DFT results

Task: estimate the hybrid DFT (HSE06) result for Ba2OSe [P4/nmm, no. 129].
Answer: theoretical min. direct gap 3.03 eV and theoretical Eg (with SOC) 2.97 eV

Task: estimate the hybrid DFT (HSE06) result for La4N2SeS2 [C2/m, no. 12].
Answer: theoretical min. direct gap 1.67 eV and theoretical Eg (with SOC) 1.66 eV

Task: estimate the hybrid DFT (HSE06) result for ZnNiPtO4 [Imma, no. 74].
Answer: theoretical min. direct gap 2.22 eV and theoretical Eg (with SOC) 2.30 eV

Q: What does r2SCAN+rVV10 give for Cs2TeI2Br4 [I4/mmm, no. 139]?
A: The theoretical min. direct gap is 2.09 eV and the theoretical Eg (with SOC) is 1.49 eV.
In the lab, Cs2TeI2Br4 (alloy, Fm-3m) shows a band gap of 1.73 eV (300 K, UV-vis absorption).